Calculated properties

| crystal | symmetry | case | experiment | theory | result |
|---|---|---|---|---|---|
| CaIn4BiSb | Cm | - | - | PBEsol | mean density of states in a window of roughly ±0.4 eV centred on EF 0.483 states/eV per atom; isotropic shear modulus μ (Hill approximation) 8.34 GPa; polycrystalline Young's modulus (Hill) 23.47 GPa; ω_max(Γ) of the simulation cell 164.4 cm^-1; enthalpy of mixing ΔH_mix from the C2/m end members CaIn4Bi2 and CaIn4Sb2 2.972 meV atom⁻¹; VRH Poisson's ratio 0.406 |
| scandium monoselenide | P63/mmc, no. 194 | - | - | WC | mean density of states in a window of roughly ±0.4 eV centred on EF 0.717 states/eV per atom |
| AlB2-type scandium diboride | - | - | - | HSEsol | mean density of states in a window of roughly ±0.4 eV centred on EF 0.223 states/eV per atom |
| AuZn | Pmma, no. 51 | lattice fixed to that of AuAg | - | HSE12 | mean density of states in a window of roughly ±0.4 eV centred on EF 0.251 states/eV per atom; ω_max(Γ) of the simulation cell 125.3 cm^-1 |
| Nb3Ag2 | Fmmm | - | - | MS1 | mean density of states in a window of roughly ±0.4 eV centred on EF 0.621 states/eV per atom |
| NiAuSn4 | P4/mmm, no. 123 | - | - | r2SCAN | mean density of states in a window of roughly ±0.4 eV centred on EF 0.434 states/eV per atom; ω_max(Γ) of the simulation cell 161.5 cm^-1 |
| ReSn4 | I4/mmm | - | - | PBEsol | mean density of states in a window of roughly ±0.4 eV centred on EF 0.521 states/eV per atom; isotropic shear modulus μ (Hill approximation) 39.40 GPa; polycrystalline Young's modulus (Hill) 101.6 GPa; ω_max(Γ) of the simulation cell 194.7 cm^-1; VRH Poisson's ratio 0.290; longitudinal wave velocity of the polycrystalline aggregate 3.859 km/s |
| CrNb2CN2 | Immm, no. 71 | +3% isotropic strain within the (010) plane | - | LDA | mean density of states in a window of roughly ±0.4 eV centred on EF 0.498 states/eV per atom; largest local magnetic moment (spin contribution) 2.220 Bohr magnetons |
| WMo3 | Immm | - | - | r2SCAN+SOC | mean density of states in a window of roughly ±0.4 eV centred on EF 0.547 states/eV per atom |
| Sr5CaMg2Ag4 | I4/mmm, no. 139 | - | - | HSE06 | mean density of states in a window of roughly ±0.4 eV centred on EF 0.689 states/eV per atom |
| Ti4Zr4Bi3Sb | Amm2 | - | - | r2SCAN | mean density of states in a window of roughly ±0.4 eV centred on EF 0.976 states/eV per atom; ω_max(Γ) of the simulation cell 249.7 cm^-1 |
| FePtNi10 | C2/m, no. 12 | -2.4% [010] uniaxial strain | - | r2SCAN | mean density of states in a window of roughly ±0.4 eV centred on EF 0.948 states/eV per atom; spin polarisation near the Fermi level -69.92 %; largest local magnetic moment (spin contribution) 3.244 Bohr magnetons; strain energy 3.284 meV atom⁻¹; σ (uniaxial, tension positive) -3.856 GPa |
| HfSnPt3Se10 | P3m1 | at 1.5 GPa | - | HSE06+D3(BJ) | mean density of states in a window of roughly ±0.4 eV centred on EF 0.089 states/eV per atom |
| In5AlN3P3 | P3m1, no. 156 | +5.4% [0001]/[1-100] shear strain | - | r2SCAN | mean density of states in a window of roughly ±0.4 eV centred on EF 0.053 states/eV per atom; strain energy 5.717 meV atom⁻¹; σ_shear 1.738 GPa |
| BaLaZn2In2 | P-3m1, no. 164 | - | - | HSE06 | mean density of states in a window of roughly ±0.4 eV centred on EF 0.359 states/eV per atom; isotropic shear modulus μ (Hill approximation) 27.55 GPa; polycrystalline Young's modulus (Hill) 67.25 GPa; ω_max(Γ) of the simulation cell 161.7 cm^-1; VRH Poisson's ratio 0.221; longitudinal wave velocity of the polycrystalline aggregate 3.555 km/s |
| TaPd2Al | Cmmm, no. 65 | - | - | HSE06 | mean density of states in a window of roughly ±0.4 eV centred on EF 0.473 states/eV per atom; ω_max(Γ) of the simulation cell 326.3 cm^-1 |
| LuScAl4S8 | C2/m, no. 12 | - | - | LDA | mean density of states in a window of roughly ±0.4 eV centred on EF 0.336 states/eV per atom |
| Hf3Nb5Ru4 | I4/mmm, no. 139 | -1% [001] uniaxial strain | - | r2SCAN+D3(BJ)-ATM+SOC | mean density of states in a window of roughly ±0.4 eV centred on EF 0.712 states/eV per atom; strain energy 0.770 meV atom⁻¹; σ (uniaxial, tension positive) -1.378 GPa |
| ZrTa2Rh9 | P-3m1, no. 164 | - | - | HSE06 | mean density of states in a window of roughly ±0.4 eV centred on EF 0.409 states/eV per atom |
| MoNb2N3 | P63/mmc, no. 194 | - | - | PBEsol | mean density of states in a window of roughly ±0.4 eV centred on EF 0.367 states/eV per atom; isotropic shear modulus μ (Hill approximation) 184.1 GPa; polycrystalline Young's modulus (Hill) 470.0 GPa; C11 623.8 GPa; C12 224.0 GPa; C13 203.0 GPa |
| VAu4 | C2/m, no. 12 | - | VAu4 (I4/m): ordered moment = 1 μB (for V, pulsed-field magnetization) | HSE06 | mean density of states in a window of roughly ±0.4 eV centred on EF 0.222 states/eV per atom; largest local magnetic moment (spin contribution) 2.566 Bohr magnetons |
| HfTiZr6Pd4 | I4mm | - | - | PBEsol | mean density of states in a window of roughly ±0.4 eV centred on EF 0.739 states/eV per atom; isotropic shear modulus μ (Hill approximation) 52.35 GPa; polycrystalline Young's modulus (Hill) 139.4 GPa; ω_max(Γ) of the simulation cell 241.2 cm^-1; enthalpy of mixing ΔH_mix from the P4mm end members HfZr3Pd2 and TiZr3Pd2 4.504 meV atom⁻¹; VRH Poisson's ratio 0.332 |
| Zr3Ru3Ir3AlIn2 | Imm2, no. 44 | - | - | PBEsol | mean density of states in a window of roughly ±0.4 eV centred on EF 0.202 states/eV per atom; ω_max(Γ) of the simulation cell 298.4 cm^-1; enthalpy of mixing ΔH_mix from the F-43m end members ZrRuIrAl and ZrRuIrIn 0.896 meV atom⁻¹ |
| MgMn2O3 | Immm | on the lattice of MgCu2O3 | - | LDA | mean density of states in a window of roughly ±0.4 eV centred on EF 0.296 states/eV per atom; spin polarisation near the Fermi level -4.18 %; largest local magnetic moment (spin contribution) 4.478 Bohr magnetons |